Crystal; Space group; Case; Method; Remark; Computed band-gap energy [eV]; experiment
CuScSe2; I-42d; -; DFT-PBE; -; 1.12; -
CuPt-ordered In0.5Al0.5P; R3m; -; B3LYP; -; 2.65; In0.5Al0.5P (alloy, F-43m): smallest direct gap = 2.61 eV (film, 6e+17 carriers per cm³, p-type cladding layer in laser structure, photoreflectance)
Ti4Ir7Co; C2/m; -; DFT-r2SCAN; -; 0.00; -
Cd2Ta2O7; Fd-3m; -; LDA (VWN); -; 1.95; band gap = 3.35 eV
HfPdSe4; P2/m; lattice fixed to that of HfPdTe4; r2SCAN+rVV10; doubtful: the gap is so narrow that the bands may be crossed or inverted; 0.04; -
ScRh3Co3P4; Pm; -3.6% [010] uniaxial strain, lateral dimensions fixed; DFT-PBEsol; -; 0.00; -
TiPtSi; F-43m; -0.5% strain applied along the [001] axis; DFT-PBE; -; 0.86; -
CuAu-ordered Ga0.5Al0.5N; -; -1% (110) biaxial strain; PBE+D3; -; 2.69; -
MoReSe4; P-6m2; at p = 3 GPa; DFT-PBE; -; 0.00; -
BaMg2P2; P-3m1; +1.2% (10-10) biaxial strain; GW (G₀W₀@LDA); -; 1.86; -
Pt5PdGe2Si; Amm2; (001) biaxial strain, ε∥ = +2.4%, ε⊥ = 0; DFT-PBEsol; -; 0.00; -
CdSnAsBi; R3m; -; DFT-PBEsol; -; 0.00; -
ordered ZnS0.5Se0.5; P-4m2; +3% (100) biaxial strain; PBE0@PBE; -; 3.07; -
Ir2B3; C2/m; -1.5% uniaxial strain along [001]; DFT-r2SCAN; -; 0.00; -
Cd2SeTe; R3m; +2% biaxial strain in the (0001) plane, other dimensions held; PBE+D3(BJ); -; 0.17; -
FeNiN; P4/mmm; +0.5% biaxial strain in the (001) plane; DFT-PBE; -; 0.00; -
AlN (aluminium nitride); P63/mmc; relaxed from the NiAs structure type; rev-vdW-DF2; -; 4.75; AlN (2H, P63mc): band gap = 6.2 eV (300 K)
GeBi2Te4; R-3m; at 4.5 GPa; DFT-r2SCAN; -; 0.30; GeBi2Te4 (R-3m) at ambient pressure: band gap = 0.2 eV (0 K)
MgS2; R-3m; +1.5% shear strain between [0001] and [1-100]; HSE06@PBE; -; 2.08; -
YGa2N3; Cmcm; -; DFT-PBEsol; -; 0.60; -
BiGaO2Te; I4mm; lattice fixed to that of BiInO2Te; DFT-HSE06; -; 0.00; -
α-molybdenum monoboride; -; -3.6% (110) biaxial strain; DFT (LDA); -; 0.00; unstrained MoB (α, I41/amd): band gap = 0 eV (metallic, no gap)
HfSi2O6; C222; -; RPBE; -; 5.37; -
HfSSe; P2/m; +1% strain applied along the [001] axis; GW (G₀W₀@LDA); -; 0.95; -
wurtzite ZnO; P63mc; -; revPBE; -; 0.76; band gap = 3.16 eV (powder, diffuse reflectance)
AgInTe2 (silver indium ditelluride); R-3m; -; r2SCAN+SOC; -; 0.00; AgInTe2 (I-42d): band gap = 0.96 eV
alpha-sodium cobalt oxide; -; -; B3LYP; doubtful: the step to a band edge, which was taken from another method's bands, may not hold here; 4.08; -
ordered WSe0.5Te1.5; P-3m1; -; DFT-HSE06; -; 0.83; -
YInSc2Al2N6; C2; +1.6% strain applied along the [010] axis; HSE03; -; 2.46; -
HfSi2; I4/mmm; -; rev-vdW-DF2; -; 0.00; HfSi2 (Cmcm): band gap = 0 eV (metallic, no gap)
K4HgCS; R3m; +2% (0001) biaxial strain; DFT-HSE06; -; 0.81; -
DyPtBi; F-43m; +0.5% biaxial strain in the (001) plane; DFT-PBE; -; 0.00; -